Simulation summary

- CaCd3Se4 in P-43m: r²SCAN+rVV10 heat of formation -1.02 eV/atom
- ZnAlPS in R3m: Boltzmann equation in r²SCAN Wigner coherence term as a fraction of the total lattice thermal conductivity at 300 K (r2SCAN, Boltzmann transport) 0.00 %, lattice thermal conductivity anisotropy ratio κ_max/κ_min at 300 K (BTE, r2SCAN) 1.17, lattice contribution to the thermal conductivity along the least conducting axis at 300 K, calculated by solving the BTE with the r²SCAN functional 19.44 W m⁻¹ K⁻¹, mean relative phonon linewidth at 300 K (BTE, r2SCAN) 0.90 %, directionally averaged lattice contribution to the thermal conductivity at 300 K (DFT, r2SCAN) 21.6 W m⁻¹ K⁻¹
- ScNbRu2 in Fm-3m: r²SCAN transport spin polarization (negative if minority spins dominate) 0.00 %, smallest principal value of the plasma frequency tensor 2.82 eV, largest principal plasma frequency 2.82 eV, bulk resistivity times mean free path, ρ_0λ 40.4 10⁻¹⁶ Ω m², (ρλ)_min (best transport axis) 40.4 10⁻¹⁶ Ω m², (ρλ)_max (worst axis) 40.4 10⁻¹⁶ Ω m²
- PdAu2Ga3 in P-3m1: r²SCAN volume per atom 16.6 Å³/atom
- TiMo2C2 in C2/c: r²SCAN, from the Fermi surface average unscreened plasma frequency 3.72 eV
- AgCd2InSe4(010) in Cm: r²SCAN+rVV10 surface formation energy 0.43 J m⁻²
- CuPdS2 in C2/m: r²SCAN ρ 5.51 g/cc, E_compound − E_competing phases 151 meV atom⁻¹, energy of cohesion 3.70 eV/atom, density of states at the Fermi level 0.30 per eV per atom
- LaIrIn2 in Pbcm: r²SCAN heat of formation -0.70 eV/atom
- HfZr2Bi3 in Cmcm: r²SCAN heat of formation -0.41 eV/atom
- CuAu-ordered Ga0.5Al0.5As, carriers: both: full matrix elements in PBEsol, on HSE06's bands μ_n computed using full matrix elements 1700 cm² V⁻¹ s⁻¹, hole mobility calculated with full matrix elements 260 cm² V⁻¹ s⁻¹
- rhombohedral LaGaO3 in R-3c: HSE computed bandgap 5.43 eV; vs observed: LaGaO3 (Pnma): band gap 4.4 eV
- Hf3O3N2 in Cmcm: Boltzmann equation in r²SCAN Wigner coherence term as a fraction of the total lattice thermal conductivity at 300 K (r2SCAN, Boltzmann transport) 2.07 %, lattice thermal conductivity anisotropy ratio κ_max/κ_min at 300 K (BTE, r2SCAN) 1.41, lattice contribution to the thermal conductivity along the least conducting axis at 300 K, calculated by solving the BTE with the r²SCAN functional 12.46 W m⁻¹ K⁻¹, mean relative phonon linewidth at 300 K (BTE, r2SCAN) 1.38 %, r2SCAN BTE lattice thermal conductivity at 300 K, averaged over x, y and z 15.55 W m⁻¹ K⁻¹, average lattice thermal conductivity at 300 K for a grain size of 20 nm (r2SCAN) 4.47 W m⁻¹ K⁻¹
- Sr3MoN4 in C2/c, gap: HSE06, wavelength: 193, period: 100, width: 30, height: 240: Meep, on r²SCAN with the gap of HSE06 extinction ratio of the wire-grid polariser at a wavelength of 193 nm 59.2 dB, transmission of the wire grid at 193 nm 12 %
- Ti3GeO8 in Amm2: r²SCAN optical permittivity ε_opt 6.07, frequency of the lowest-lying optic mode at the zone centre 106 cm-1, wavenumber of the highest vibrational mode at the Brillouin zone center with TO–LO splitting 837 cm-1, lowest polar phonon frequency 116 cm-1, static birefringence 3.22
- TiFeCoSi in F-43m: r²SCAN highest magnetic moment on any atom 1.18 μ_B, magnetization 0.00 T, absolute spin polarisation at the Fermi level 0.00 %, energetic preference for ferromagnetism over the lowest-lying alternative ordering -32 meV per magnetic atom; vs observed: saturation moment per atom 0.3108 μB (magnetometry)
- BaAg4Te3 in P4/mmm, element: Te: a learned potential, harmonic, on a structure that the potential relaxed and DFT didn't frequency of the softest zone-centre optic mode with a machine-learning interatomic potential (negative when imaginary) 29 cm-1, highest zone-centre mode wavenumber from an ML force field neglecting LO/TO splitting 145 cm-1, MLIP-predicted frequency of the softest cell-doubling mode (negative for an unstable mode) -8 cm-1, upper limit of the phonon spectrum predicted by an ML potential 151 cm-1
- BiU2N2 in I4/mmm: r²SCAN highest magnetic moment on any atom 1.41 μ_B, magnetization 0.37 T, absolute spin polarisation at the Fermi level 68 %, energetic preference for ferromagnetism over the lowest-lying alternative ordering 9 meV per magnetic atom
- Ag3PbF6 in R-3: r²SCAN net magnetization 0.00 μB/atom
- NaNi3S3 in P63/m: r²SCAN+rVV10 ρ 4.43 g/cc, E_compound − E_competing phases 19 meV atom⁻¹, energy of cohesion 4.21 eV/atom, density of states at the Fermi level 0.09 per eV per atom
- V2B3(131) in Cmcm: r²SCAN surface formation energy 2.82 J m⁻²
- LuInO3 in Ibca, temperature: 300: r²SCAN highest principal lattice thermal conductivity (LTC) at 300 K from an r2SCAN phonon BTE calculation 10.95 W m⁻¹ K⁻¹, isotopically pure average lattice thermal conductivity at 300 K (r2SCAN, BTE) 10.36 W m⁻¹ K⁻¹, four-phonon (4ph) share of scattering among the phonons responsible for heat transport at 300 K from the Peierls–Boltzmann equation in r2SCAN 3.0 %, r2SCAN BTE mean free path Λ_50 at 50% thermal conductivity accumulation at 300 K 113.5 nm, lattice thermal conductivity along the a axis at 300 K from the Boltzmann transport equation with r2SCAN 10.95 W m⁻¹ K⁻¹, b-axis κ_l at T = 300 K obtained by solving the BTE with the r²SCAN functional 10.39 W m⁻¹ K⁻¹
- ordered AgGaSe0.5S1.5 in C2: a thermal average over PBEsol's bands (fitted to HSE06's, with spin-orbit coupling) electron conductivity effective mass (HSE06) 0.186 m0, valence-band conductivity effective mass based on HSE06 bands 0.808 m0
- orthorhombic CaVO3 in Pnma: r²SCAN+DMFT at 600 K with no U on the anions, paramagnetic, from the conductivity under 0.5 eV (remark: as a metal, which may be false) plasma energy from the DMFT conductivity integrated up to 0.5 eV 2.96 eV
- YIrAl in Pnma: r²SCAN net magnetization 0.00 μB/atom
- HgCd2O3 in R-3m: HSE net magnetization 0.00 μB/atom
- Sc3Zr3N4 in C2/m: anisotropic Eliashberg theory in r²SCAN anisotropic Eliashberg T_c (r2SCAN, with any spin-orbit correction) 1.8 K
- NbCoB2 in Pnma: r²SCAN heat of formation -0.61 eV/atom
- BaPdS2 in Cmcm: HSE06, on the structure from r²SCAN+rVV10 electronic contribution to the relative permittivity at the HSE06 level 6.24
- CrPd4 in I4/m: Meep, on r²SCAN extinction ratio of the wire-grid polariser at a wavelength of 365 nm 26.1 dB, transmission of the wire grid at 365 nm 68 %
- ZrTiC in Imma: GGA-PBEsol shear modulus G 78 GPa, Young's modulus 198 GPa
- CaMg2F6 in P4_2/mnm: r²SCAN (remark: without LO-TO splitting) highest-frequency Γ mode without LO–TO splitting 549 cm-1
- Y3Au3Sb4 in I-43d: r²SCAN+rVV10 volume per atom 24.0 Å³/atom; vs observed: volume 23.66 Å³/atom (diffraction)